Computed values

Cs2Zr9Ru12Al5As2 (P-4m2) | r2SCAN | shear modulus of elasticity 37 GPa | elastic modulus 87 GPa
V4Al2CN (P-3m1) | r2SCAN | theoretical bandgap 0.0 eV
InNHF (P-3m1) | HSE06+D3 | theoretical direct gap E_g^dir 2.83 eV | theoretical band gap including spin-orbit coupling 2.82 eV | volumetric mass density 5.34 g/cm3 | energy above the lowest-energy combination of other phases 101 meV atom⁻¹
gamma-indium monoselenide | r2SCAN+rVV10 | volumetric mass density 5.45 g/cm3 | energy above the lowest-energy combination of other phases -42 meV atom⁻¹ | cohesion energy 3.32 eV atom⁻¹; vs expt.: density 5.59 g/cm³ (rhombohedral)
TaCd6Al2 (I4/mmm) | r2SCAN | ΔE_f 0.0 eV atom⁻¹
AgTaF6 (silver hexafluorotantalate) (P4_2/mcm) | r2SCAN | theoretical bandgap 4.0 eV
LaPdAsO(10-14) surface (R-3m) | RPBE | RPBE-calculated adsorption energy E_ads for CO -0.57 eV
MoO3 (P4/ncc) | r2SCAN+U+rVV10 | magnetic moment 0.0 Bohr magnetons per atom
Ti5N4 (P-3m1) | r2SCAN | ΔE_f -1.8 eV atom⁻¹
Tb2Ni2Al (Immm) | r2SCAN | shear modulus of elasticity 38 GPa | elastic modulus 100 GPa
CuRhTe2 (P-3m1), no spin | r2SCAN+D4 | mean atomic volume 21 Å³ per atom
MgO (magnesium oxide), (100) slab | the study of adsorption in HSE06+D4 (starting from r2SCAN's structures) | E_ads(F) from HSE06+D4 1.96 eV
Pr3Cu4Sn4 (Immm) | r2SCAN | mean atomic volume 22 Å³ per atom
TlErTe2 (R-3m) | r2SCAN+rVV10 | crystal elongation from the Wulff construction 1 | flatness of the Wulff polyhedron 1.48 | Wulff area fraction of the main facet family 56 % | Wulff-averaged surface energy 0.42 J/m2 | ΔE_f (5 nm particle) -1.096 eV atom⁻¹ | sphericity of the equilibrium crystal shape 0.86
FeAl10Mo9O30 (P1) | r2SCAN+U | mean atomic volume 12 Å³ per atom
KBiO3 (Pn-3) | BEEF-vdW | mean atomic volume 18 Å³ per atom
Ru2PS3 (P2_1) | PBEsol | ΔE_f -0.6 eV atom⁻¹
CaMg2Se3(10-13) surface (P-3m1) | r2SCAN+rVV10 | specific surface energy 0.6 J/m2
KCdVO4 (Cmcm) | GW (G₀W₀@r2SCAN) | theoretical bandgap 5.3 eV
CoAl3O6 (Ia-3) | HSE06 | theoretical direct gap E_g^dir 4.39 eV
HfV26C27 (Fm-3m) | r2SCAN | compression modulus 316 GPa
PtSi15O32 (C2/m) | r2SCAN0 | mean atomic volume 8 Å³ per atom
Rb3Sc8S12 (P-3m1) | r2SCAN+rVV10 | ΔE_f -2.1 eV atom⁻¹
LiB6 (Cmmm) | r2SCAN | mean atomic volume 7 Å³ per atom
AlRhBr2Cl4 (C2/c) | r2SCAN+rVV10 | compression modulus 24 GPa
K16Cd8OTe15(010) surface (P-1) | RPBE (remark: relaxed again to a volume 14% larger than its try's) | DFT (RPBE) adsorption energy for H* 1.84 eV
Li2VF6 (P2/m) | r2SCAN+rVV10 | mean atomic volume 11 Å³ per atom
B20 RhSn(201) surface | r2SCAN | specific surface energy 1.2 J/m2
RuOs (Pmma) | PBEsol | shear modulus of elasticity 249 GPa | elastic modulus 616 GPa
monoclinic gallium(III) selenide | DD-r2SCANH with spin-orbit coupling | theoretical bandgap 2.4 eV; vs expt.: band gap 1.98 eV (β, 300 K, electrical)
MgZn2-type ZrRu2 | r2SCAN | mean atomic volume 16 Å³ per atom; vs expt.: volume 16.23 Å³/atom (diffraction)
Cu9Sn8 (Fmm2) | r2SCAN | mean atomic volume 18 Å³ per atom